Computed values

With DFT (PBEsol), we obtain for Ag8CuSn2 (C2/m) a density of states within about 0.4 eV of the Fermi level of 0.280 states/eV per atom.
With vdW-DF-cx, we obtain for Ta2V2Cr3W5Mo4 (I-42m) a density of states within about 0.4 eV of the Fermi level of 0.532 states/eV per atom.
Calculations on Ba2ZrRhO6 (Fm-3m) with AM05 yield a density of states within about 0.4 eV of the Fermi level of 0.462 states/eV per atom, a spin polarisation near the Fermi level of -23.02 % and a largest spin moment on one atom of 0.495 μB.
With hybrid DFT (HSE06), we obtain for a substitutional Ge impurity at the In site (Ge_{In}) (4-fold site) in MgLa2Zn4In3 (C222) (1/9 substitution) a density of states within about 0.4 eV of the Fermi level of 0.301 states/eV per atom.
Calculations on neutral vanadium on the Ga site in VCuGa2 (P4/mmm) (32-atom supercell) with hybrid DFT (HSE06) yield a density of states within about 0.4 eV of the Fermi level of 0.265 states/eV per atom.
With SOGGA, we obtain for CaPt2ZnSi (P4/nmm) a density of states within about 0.4 eV of the Fermi level of 0.470 states/eV per atom.
Calculations on Co (Fm-3m) with DFT (PBEsol) yield a density of states within about 0.4 eV of the Fermi level of 1.146 states/eV per atom, a spin polarisation near the Fermi level of -60.95 % and a largest spin moment on one atom of 1.612 μB. In the lab, Co (cubic close-packed (fcc), nanocrystalline, Fm-3m) shows an ordered moment of 1.8 μB (film, 21.6 nm, for Co, 300 K, SQUID magnetometry).
Calculations on Hf substituting for Nb in TiNbGaC (P-6m2) (1 in 8) with DFT (PBEsol) yield a density of states within about 0.4 eV of the Fermi level of 0.325 states/eV per atom.
Calculations on a substitutional Zn impurity at the Si site (Zn_{Si}) in NbSiSe (P4/nmm) (1/8 substitution) with r²SCAN+D3(BJ) yield a density of states within about 0.4 eV of the Fermi level of 0.389 states/eV per atom.
With r²SCAN+D3(BJ), we obtain for NbSn2PtSe8 (P2/m) a density of states within about 0.4 eV of the Fermi level of 0.307 states/eV per atom.
Calculations on a substitutional Hg impurity at the Al site (Hg_{Al}) in TiNb2Ru4Al (R-3m) (1/4 substitution) with N12 yield a density of states within about 0.4 eV of the Fermi level of 0.676 states/eV per atom.
With DFT-LDA, we obtain for a neutral Cu monovacancy (V_{Cu}) (site 2 of 4) in AgCu8In3 (Cm) (36-atom supercell) a density of states within about 0.4 eV of the Fermi level of 0.375 states/eV per atom.
Calculations on Fe5Co3B8 (Pmm2) with DFT (PBEsol) yield a density of states within about 0.4 eV of the Fermi level of 0.714 states/eV per atom, a spin polarisation near the Fermi level of -29.98 %, a shear modulus (Hill average) of 147.3 GPa, a Young's modulus (Hill average) of 381.8 GPa, a largest spin moment on one atom of 1.201 μB and a Poisson's ratio (Hill average) of 0.296.
With MS-B86bl, we obtain for a neutral Al interstitial (Al_{i}) in titanium aluminide (TiAl) (P3m1) (40-atom supercell) a density of states within about 0.4 eV of the Fermi level of 0.799 states/eV per atom.
With MS-PBEl, we obtain for Sc3Rh2In3 (P-62m) a density of states within about 0.4 eV of the Fermi level of 0.600 states/eV per atom.
With r²SCAN+rVV10, we obtain for MoCo2Ni (Fmmm) a density of states within about 0.4 eV of the Fermi level of 1.105 states/eV per atom.
With DFT (r2SCAN), we obtain for VTa4NbC6 (P3m1) a density of states within about 0.4 eV of the Fermi level of 0.345 states/eV per atom.
With DFT (r2SCAN), we obtain for BaCaLa2Rh (P4/mmm) a density of states within about 0.4 eV of the Fermi level of 0.967 states/eV per atom.
Calculations on a neutral Si monovacancy (V_{Si}) in Mg2LaSi2 (P4/mmm) (40-atom supercell) with DFT (PBEsol) yield a density of states within about 0.4 eV of the Fermi level of 0.342 states/eV per atom.
Calculations on La4SbSe2S (Imma) with optPBE-vdW yield a density of states within about 0.4 eV of the Fermi level of 0.585 states/eV per atom.
Calculations on Li2PtAl (F-43m) with DFT (PBEsol) (remark: doubtful) yield a density of states within about 0.4 eV of the Fermi level of 0.347 states/eV per atom.
With r²SCAN+D3(BJ), we obtain for V3GaN (Cmcm) a density of states within about 0.4 eV of the Fermi level of 0.686 states/eV per atom.
Calculations on a substitutional Sr impurity at the Ca site (Sr_{Ca}) in CaMg2Au2 (I4/mmm) (1/5 substitution) with v2-sregTM yield a density of states within about 0.4 eV of the Fermi level of 0.445 states/eV per atom.
With DFT (r2SCAN), we obtain for As substituting for Ge in Ru4GeSi3 (P4/mmm) (1 in 4) a density of states within about 0.4 eV of the Fermi level of 0.190 states/eV per atom.